DFT results

According to PBE, Ni$_{2}$Ge (P6$_{3}$/mmc, hexagonal) (at 15 GPa) has a volume per atom of 11.1 Å^3/atom.
According to SevenNet-0 (machine-learned potential), LiSbOSe (R3m, rhombohedral) has a volume per atom of 17.4 Å^3/atom.
According to PET-OMat-S (machine-learned potential), Tl$_{3}$SbBr$_{6}$ (Fm$\bar{3}$m, cubic) (at 6 GPa) has a volume per atom of 33.0 Å^3/atom.
According to PBEsol, In3ScN4 (R3m) has a volume per atom of 15.1 Å^3/atom.
According to LDA, PdNi (R$\bar{3}$m, rhombohedral) has a volume per atom of 12.4 Å^3/atom.
At the PBEsol level, ScGaO3 (P63/mmc) shows a volume per atom of 11.0 Å^3/atom.
According to PBEsol, Zn2HfSnO6 (R3) (+0.5% uniaxial strain along [11-20]) has a volume per atom of 11.4 Å^3/atom.
According to PBEsol, VZrHf$_{2}$O$_{8}$ (Cmmm, orthorhombic) (-1.2% biaxial strain parallel to (001)) has a volume per atom of 11.6 Å^3/atom.
At the r²SCAN+D3(BJ)-ATM level, Sr2HfNbO6 (P4/mmm) (at 3 GPa) shows a volume per atom of 13.3 Å^3/atom.
At the PBE level, Ni$_{3}$PtCo$_{2}$Fe$_{6}$ (Pm, monoclinic) shows a volume per atom of 11.8 Å^3/atom.
At the PBEsol level, scheelite-type ZrGeO$_{4}$ shows a volume per atom of 10.4 Å^3/atom. Experimentally, ZrGeO4 (I41/a) has a volume of 10.41 Å³/atom (diffraction).
According to LDA, MoSnSe$_{4}$ (P$\bar{6}$m2, hexagonal) has a volume per atom of 22.2 Å^3/atom.
According to SevenNet-0 (machine-learned potential), SnTi$_{2}$Ba$_{3}$O$_{9}$ (Cmmm, orthorhombic) has a volume per atom of 13.6 Å^3/atom.
According to PBEsol, GaAlP2 (R3m) has a volume per atom of 20.3 Å^3/atom.
At the SevenNet-l3i5+D3(BJ) (machine-learned potential) level, MoSTe (P$\bar{3}$m1, trigonal) shows a volume per atom of 20.9 Å^3/atom.
According to PET-OMAD-S (machine-learned potential), CuAu-ordered AlGaAs2 (P-4m2) has a volume per atom of 22.8 Å^3/atom.
At the PBEsol level, half-Heusler NiTiSb shows a volume per atom of 16.9 Å^3/atom. When it is measured, the volume is 16.87 Å³/atom (diffraction).
According to r²SCAN, CdSiN2 (P-6m2) has a volume per atom of 12.7 Å^3/atom.
At the PBE level, Rb2TeI6 (Fm-3m) shows a volume per atom of 47.1 Å^3/atom.
According to Tersoff (force field), 6H-SiC (P6$_{3}$mc, hexagonal) (P63mc starting geometry) has a volume per atom of 9.8 Å^3/atom. Experiment gives it a volume of 10.36 Å³/atom (6-layer polytype, diffraction).
At the PET-OMAD-S (machine-learned potential) level, ordered Cd$_{0.25}$Zn$_{0.75}$O (P3m1, trigonal) shows a volume per atom of 12.8 Å^3/atom.
At the PBEsol level, SnHfSrBaO$_{6}$ (F$\bar{4}$3m, cubic) (under uniaxial strain of +0.75% in the [110] direction) shows a volume per atom of 13.9 Å^3/atom.
At the LDA level, MgGa5 (P-6m2) shows a volume per atom of 17.8 Å^3/atom.
According to PBEsol, Pt$_{5}$Ca (P6/mmm, hexagonal) (+1% biaxial strain parallel to (11$\bar{2}$0)) has a volume per atom of 18.0 Å^3/atom.
At the rVV10 level, NbV$_{2}$CN$_{2}$ (Pm, monoclinic) shows a volume per atom of 10.6 Å^3/atom.
At the PET-OMat-S (machine-learned potential) level, InGaP2 (Cm) (-0.75% uniaxial strain along [100]) shows a volume per atom of 23.5 Å^3/atom.
At the revPBE level, Ba3MgNb2O9 (P-3m1) shows a volume per atom of 14.4 Å^3/atom. As measured, Ba3MgNb2O9 (P-3m1) has a volume of 13.65 Å³/atom (diffraction).
According to PBEsol, ordered Ge$_{0.5}$Si$_{2}$Sn$_{0.5}$C$_{2}$ (P3m1, trigonal) (-1% biaxial strain parallel to (10$\bar{1}$0)) has a volume per atom of 13.0 Å^3/atom.
At the GFN1-xTB (tight binding) level, AlGa$_{2}$P$_{3}$ (I$\bar{4}$m2, tetragonal) (-1% biaxial strain parallel to (110)) shows a volume per atom of 21.9 Å^3/atom.
According to GFN1-xTB (tight binding), ordered AlP$_{0.8}$As$_{0.2}$ (Imm2, orthorhombic) (under uniaxial strain of -2% in the [100] direction) has a volume per atom of 21.2 Å^3/atom.
At the PET-OMAD-S (machine-learned potential) level, In$_{6}$PAs$_{5}$ (P3m1, trigonal) shows a volume per atom of 27.8 Å^3/atom.
At the rev-vdW-DF2 level, Ge3Si (P-4m2) (+1% uniaxial strain along [001]) shows a volume per atom of 23.1 Å^3/atom.